DFT results

HSE06 gives pyrochlore lanthanum zirconate a formation energy per atom of -3.65 eV per atom. In the lab, it shows a formation enthalpy of -4102 kJ/mol (powder, 298 K, high-temperature oxide melt drop solution calorimetry). r2SCAN gives cubic AlIrTiMg (No. 216) (remark: without LO-TO splitting) a highest phonon wavenumber at q = 0 (without LO–TO splitting) of 373 1/cm. r2SCAN predicts that Ti2SiGe (Cmmm) has a density of electronic states g(E) within roughly 0.2 eV on either side of the Fermi level of 0.563 states/eV per atom. HSE06 gives rhombohedral Sc2S3 (scandium sesquisulfide) (No. 167) a calculated E_g of 2.59 eV. Experimentally, Sc2S3 (Fddd) has a band gap of 2.8 eV. MACE-MPA-0+D3(BJ) (machine-learned potential) predicts that monoclinic Ga4MgO7 (No. 15) has a cell volume per atom of 12.5 Å³/atom. r2SCAN gives CdSe (Fm-3m) (+1.2% biaxial strain in the (110) plane) (remark: without LO-TO splitting) a highest phonon wavenumber at q = 0 (without LO–TO splitting) of 91 1/cm. Experiment gives unstrained CdSe (P63mc) a zone-centre TO phonon of 20.6 meV (300 K). Stillinger-Weber (force field) predicts that trigonal Zn2CdS3 (No. 156) (P = 1.5 GPa) has a lowest Γ-point phonon frequency excluding acoustic modes (imaginary reported as negative) of 83.59 1/cm. HSE12s gives tetragonal Ni2ZrSi2 (No. 139) ((110) in-plane biaxial strain of -2.25%) a lowest Γ-point phonon frequency excluding acoustic modes (imaginary reported as negative) of 168.0 1/cm.